Experimentally, V3Pt (Pm-3n) has a volume of 13.95 Å³/atom (diffraction). A15 V$_3$Pt (space group Pm$\bar{3}$n) was studied in DFT (PBEsol), where its cell volume per atom equals 13.4 Å³/atom.